Q: What does PET-OMat-S (machine-learned potential) give for MnN (manganese mononitride) (No. 119)?
A: The V/N is 10.0 A^3/atom.

Task: estimate the GGA-PBEsol result for In2B3N5 (No. 5).
Answer: calculated minimum direct energy gap 2.428 eV

Q: What does PET-OMAD-S (machine-learned potential) give for the silver indium tin antimonide Ag3In3SnSb (No. 6) (+2.4% (010) biaxial strain)?
A: The strain energy is 3.055 meV per atom and the average in-plane stress (σ_xx + σ_yy)/2 (tensile > 0) is 0.791 GPa.

Q: What does GGA-PBE give for W2AlNi intermetallic (No. 25) (under 8 GPa pressure)?
A: The V/N is 14.0 A^3/atom.

Q: What does GGA-PBEsol give for SnGe2Te3 (P-3m1) (-2% biaxial strain in the (0001) plane)?
A: The unit cell dimension a is 4.167 Å, the cell length c is 10.66 Å, the calculated density is 6.700 g/cm3, the mean distance to the closest neighbouring atom is 2.963 Å, the minimum first-shell distance around Sn is 3.102 Å and the maximum first-shell bond length around tin is 3.102 Å.

Q: What does GGA-PBE give for K2SrSnCl6 (P4/mmm)?
A: The electron effective mass m* is 0.29 m_0.

Task: estimate the GGA-PBE result for LaYS3 (lanthanum yttrium sulfide) (No. 156) (+3.6% axial strain in the [0001] direction).
Answer: lowest optical-branch frequency at the BZ center (negative for an imaginary mode) 74.92 cm⁻¹ and average ε_∞ 6.843

Q: What does r²SCAN give for CsCl-type HfRu?
A: The V/N is 16.9 A^3/atom.
In experiments on HfRu (Pm-3m), the volume is 16.90 Å³/atom (diffraction).

Task: estimate the GGA-PBEsol result for RbCeOSe (No. 25) ((001) biaxial strain, ε_∥ = +3.6%, ε_⊥ = 0).
Answer: electronic DOS in a window of about ±0.2 eV centered on the Fermi energy 1.603 states/eV per atom, Fermi-surface average of v_F 0.427 10⁵ m/s, spin polarization ratio near the Fermi energy 96.77 %, maximum local spin moment 0.757 Bohr magnetons, strain energy 19.07 meV per atom and average in-plane stress (σ_xx + σ_yy)/2 (tensile > 0) 2.539 GPa

Task: estimate the rev-vdW-DF2 result for ordered W0.5Mo0.5O3 (No. 11).
Answer: hole effective mass m_h* harmonically averaged over directions 1.742 m_0

Task: estimate the HSEsol result for half-Heusler ScPdSb.
Answer: calculated bandgap energy 0.47 eV
In experiments on ScPdSb (F-43m), the band gap is 0.23 eV.

Task: estimate the GGA-PBE result for the lithium tantalum niobium oxide Li2TaNbO6 (No. 5) (-4.5% (001) biaxial strain).
Answer: V/N 11.3 A^3/atom